Simulation summary

spinel tricobalt tetroxide was studied in DFT-r2SCAN, where its Co spin moment equals 2.34 μ_B. When Co3O4 (Fd-3m) is measured, the ordered moment is 3.02 μB (normal spinel, for Co).